Computed values

formula; space group; system; method; result; measured
Ba2BiTaO6; C2/m; +0.5% biaxial strain in the (001) plane; PBEsol; "largest Bi–ligand distance in the first coordination shell 2.347 Å; ε⊥ (normal to the (001) plane) -0.490 %"; -
Ni₂Pd₃PtSi₃; #38; -; WC; mean density of states in a window of roughly ±0.2 eV centred on EF 0.212 states/eV per atom; -
ScFeLa₂O₆; #123; -; vdW-DF-C09; "mean density of states in a window of roughly ±0.2 eV centred on EF 0.397 states/eV per atom; spin polarization near the Fermi level -77.59 %"; -
InLiOTe; #25; ε_biax = +1.6% in the (001) plane, all other strains zero; PBEsol+D3; "mean density of states in a window of roughly ±0.2 eV centred on EF 0.234 states/eV per atom; mean Fermi velocity ⟨vF⟩ 4.390 10⁵ m/s"; -
B2 nickel monosilicide; #221; -; PBEsol; atomic volume 11.0 Å³/atom; NiSi (Pnma): volume = 12.10 Å³/atom (diffraction)
ReZrS₄; #187; -; rev-vdW-DF2; atomic volume 20.0 Å³/atom; -
BN; Fmm2; -; rev-vdW-DF2; "a-axis length 2.512 Å; cell parameter along the b axis 6.558 Å; cell length c 4.344 Å; ρ_calc 2.303 g/cm^3; mean nearest-neighbour distance 1.449 Å; minimum pair distance r_min around B sites 1.449 Å"; BN (phase not stated): density = 2.25 g/cm³ (ceramic, 0 to 5% porosity)
VMnRb₂F₈; #13; -; PBE+U; atomic volume 16.3 Å³/atom; -